Calculated properties

| compound | symmetry | system | experimental value | theory | remark | result |
|---|---|---|---|---|---|---|
| tetragonal scheelite bismuth vanadate | I4_1/a | (001) surface plane, 11.6 Å film | - | LDA+U | - | electron affinity χ 4.98 eV |
| ordered Cs0.5Rb0.5BiF4 | P2/m | - | - | PBE0@PBE | doubtful: the k-points may have missed a band edge, or a crossing of bands | computed band gap 6.86 eV |
| VWN2 | P-6m2 | (11-20) surface plane, 5.7 Å film | - | PET-MAD-S 1.6 (machine-learned potential) | - | specific surface energy 2.86 J m-2 |
| 2H-SiC | P63mc | (10-10) surface, 8.0 Å film, hydrogen-capped | bulk SiC (cubic, F-43m): smallest direct gap = 6.0 eV (300 K) | HSE | - | computed min. direct gap 4.256 eV |
| ordered AlSb0.5As0.5 | P-4m2 | - | - | GGA-PBE | - | computed band gap 0.67 eV |
| alpha-molybdenum ditelluride | - | neutral Te self-interstitial, 24-atom cell, Te-rich | - | r2SCAN+rVV10 | doubtful: the cells may differ in a second way, such as a distortion that only some of them made, so their differences needn't come from the stated change | formation energy E_f 2.70 eV |
| FeNiGe2 | Pmn2_1 | (010) surface plane, 5.5 Å film | - | GGA-PBE | doubtful | electron work function 4.77 eV |
| ordered CdS0.25Se0.25Te0.5 | R3m | (11-20) surface plane, 6.6 Å film | - | r²SCAN | - | mean nearest-neighbour distance 2.639 Å; slab thickness between the outermost nuclei 5.144 Å; shortest interatomic distance 2.476 Å |
| LiTi3Se6 | P-3m1 | neutral Se vacancy (site 1 of 3), 30-atom cell | - | rev-vdW-DF2 | - | near-Fermi-level density of states (DOS, window half-width ≈ 0.4 eV) 0.528 states/eV per atom |
| Ti6SeS5 | P-6m2 | - | - | GGA-PBEsol | - | a 3.230 Å; c 19.41 Å |
| V4Fe4Bi3Sb | P-43m | - | - | GGA-PBEsol | - | B0 162 GPa |
| B2 TiRu | Pm-3m | (110) surface, 6.5 Å film | - | GGA-PBE | - | electron work function 4.55 eV |
| CoAl (cobalt aluminide) | - | film with its surfaces parallel to the (110) planes, about 8 Å thick | - | GGA-PBEsol | - | near-Fermi-level density of states (DOS, window half-width ≈ 0.2 eV) 0.718 states/eV per atom |
| ordered ZnTe0.75Se0.25 | P-43m | - | - | GGA-PBE | - | B0 46 GPa |
| B1 zinc oxide | - | (110) surface plane, 7.6 Å film | - | GGA-PBE | doubtful: it includes the strain energy of another functional's geometry | specific surface energy 1.41 J m-2 |
| ordered BiSbSe1.5Te1.5 | - | I substituting for Te (site 2 of 3) in a sheet, 1 in 6 | - | GGA-PBEsol | doubtful | electron work function 4.62 eV |
| Ti4ZnSiC2 | P-6m2 | neutral Ti vacancy (site 1 of 2), 32-atom cell | - | RPBE | - | near-Fermi-level density of states (DOS, window half-width ≈ 0.4 eV) 0.564 states/eV per atom |
| ordered Sc0.75In0.25N | C2/m | Al substituting for In, 1 in 4 | - | DFT-LDA | doubtful: it includes the strain energy of another functional's geometry | substitution energy E_sub -2.66 eV |
| double perovskite NaBa2ReO6 | - | - | - | GGA-PBEsol | - | ⟨ε∞⟩ 4.543; zero-frequency electronic refractive index (directional average) 2.131; birefringence Δn (ne − no) 0.000 |
| PTeAsSe2 | Cm | - | - | PET-OMat-S+D3(BJ) (machine-learned potential) | - | formation energy from the elements -0.02 eV per atom |
| CuPt-ordered InSb0.5As0.5 | R3m | - | - | GGA-PBE | - | a 4.537 Å; c 22.25 Å; mass density 5.356 g/cm³; mean nearest-neighbour distance 2.731 Å; shortest interatomic distance 2.679 Å |
| Fe2B | I4/mcm | - | ordered moment = 1.9 μB (tetragonal CuAl2-type, for Fe) | GGA-PBEsol | - | near-Fermi-level density of states (DOS, window half-width ≈ 0.4 eV) 0.867 states/eV per atom; electron spin polarization in an energy window around EF -6.24 %; maximum local spin moment 1.651 μB |
| Co3RhAg2Cu2 | P1 | - | - | GGA-PBEsol | - | formation energy from the elements 0.27 eV per atom |
| ZrO2 (zirconia) | Pnma | (001) surface plane, 4.8 Å film | ZrO2 (amorphous): mean surface energy = 0.5 J/m² (surface in air, drop solution calorimetry) | GGA-PBEsol | - | specific surface energy 0.84 J m-2 |